DFT results

## Ba₅Se₄Te [Immm, #71]
PET-OMat-S (machine-learned potential) results
bulk modulus: 33 GPa

## Ag2LiRhH6 [Fm-3m]
vdW-DF3-opt1 results
bulk modulus: 77 GPa

## ZrTeH₂ [R3m, #160]
PBEsol results
bulk modulus: 94 GPa

## Ni₂PdTiGe₂ [P4mm, #99]
PBEsol results
bulk modulus: 169 GPa

## AlIrHfSr [F-43m, #216]
BEEF-vdW results
bulk modulus: 107 GPa

## HgSnSrO₂Cl₂ [Cm, #8]
r²SCAN results
bulk modulus: 38 GPa

## Ga₃InZn₂O₈ [R-3m, #166]
PET-OMAD-S (machine-learned potential) results
bulk modulus: 169 GPa

## LaFI2 [P63/mmc]
PBEsol+D3 results
bulk modulus: 32 GPa

## CsRbCa2As2 [P4mm]
MACE-MPA-0 (machine-learned potential) results
bulk modulus: 22 GPa

## Ca2Co4Si2GeSb [Amm2]
PBEsol results
bulk modulus: 109 GPa

## AlCu₂V [Fm-3m, #225]
PET-OMat-S (machine-learned potential) results
bulk modulus: 148 GPa

## Al₃InSc₂N₆ [P3m1, #156]
PBEsol results
bulk modulus: 226 GPa

## Pt₄CdSc [F-43m, #216]
PBEsol results
bulk modulus: 197 GPa

## Ba3La3AlGa2Si3 [C2]
PET-OMat-S (machine-learned potential) results
bulk modulus: 31 GPa

## Zn₃Ba₂ [R-3m, #166]
PBEsol results
bulk modulus: 25 GPa

## Pd5Pt [Cmmm]
SevenNet-0 (machine-learned potential) results
bulk modulus: 168 GPa

## Na2MgHgF6 [R3]
PBEsol results
bulk modulus: 60 GPa

## yttrium orthoniobate [I4₁/amd, #141]
PET-MAD-S 1.6 (machine-learned potential) results
bulk modulus: 132 GPa

## CuAu-ordered copper indium disulfide [P-4m2, #115]
PBEsol results
bulk modulus: 77 GPa
lab value: CuInS2 (I-42d): bulk modulus 75 GPa

## Ca2La4Ge2ON [I4/mmm]
PBEsol results
bulk modulus: 74 GPa

## Ir₃RuO₈ [R-3, #148]
PBEsol results
bulk modulus: 324 GPa

## Zn₄MgAg [P-6, #174]
MACE-MPA-0 (machine-learned potential) results
bulk modulus: 59 GPa

## Ni₅Fe₄ [I4/mmm, #139]
MACE-MPA-0 (machine-learned potential) results
bulk modulus: 181 GPa

## MoNb₂ [Cmcm, #63]
MACE-MPA-0 (machine-learned potential) results
bulk modulus: 219 GPa

## AlHfC₂ [P4/mmm, #123]
PBEsol results
bulk modulus: 212 GPa

## PdPtZr₆ [Pm-3, #200]
PBEsol results
bulk modulus: 135 GPa

## SrGeF6 [Fm-3m]
PBEsol results
bulk modulus: 55 GPa

## Ag2CdGeSeS3 [Cm]
PET-MAD-S 1.6+D3(BJ) (machine-learned potential) results
bulk modulus: 50 GPa

## CoNi2Fe3 [C2/m]
SevenNet-0 (machine-learned potential) results
bulk modulus: 137 GPa

## AlGaZnS₃O [P1, #1]
PBEsol results
bulk modulus: 60 GPa

## ZnHgCdMg₂Se₅ [Cm, #8]
r²SCAN results
bulk modulus: 52 GPa

## Ba2ZnH6 [P-3m1]
PBEsol results
bulk modulus: 46 GPa